Calculated properties

compound  space group  experiment  method  result
AsYb  Fm-3m, #225  bulk modulus 85 GPa (295 K, synchrotron powder X-ray diffraction under pressure)  RPBE  B0 52 GPa
alpha-InCl  P213  a = 12.37 Å (cubic)  r2SCAN+D3  unit-cell edge length a 12.196 Å
rock-salt ILi  -  a = 6 Å (rock salt, X-ray diffraction)  r2SCAN+D3  unit-cell edge length a 5.950 Å
o-PSi  -  formation enthalpy -61.9 kJ/mol (298 K)  PBEsol  E_form -0.15 eV atom⁻¹
orthorhombic Br3CsPb  -  -  PBE0  optical permittivity ε_opt 3.81
cubic AsB  F-43m, #216  -  LDA  static εr 9.8
Pr2Te4O11  C2/c  -  revTPSS  unit-cell edge length a 12.692 Å; unit-cell parameter b 5.252 Å; unit cell dimension c 16.442 Å; lattice parameter β 105.75 °
CaFe4Sb12 skutterudite  -  -  AM05  sound velocity, longitudinal 4.60 km/s; transverse sound velocity 2.59 km/s; characteristic Debye temperature Θ 304 K
BiEuO9W2  Pnma, #62  -  PBEsol  E_form -2.24 eV atom⁻¹
As3Rh  Im-3, #204  -  vdW-DF3-opt2  C33 230 GPa; C44 70.9 GPa; C66 70.9 GPa
alpha-P2Zn3  P42/nmc, #137  formation enthalpy -160 kJ/mol (298 K, thermochemical tables)  PBE+D3  E_form -0.16 eV atom⁻¹
Au2V  Cmcm, #63  -  optB86b-vdW  m_spin(V) 1.86 Bohr magnetons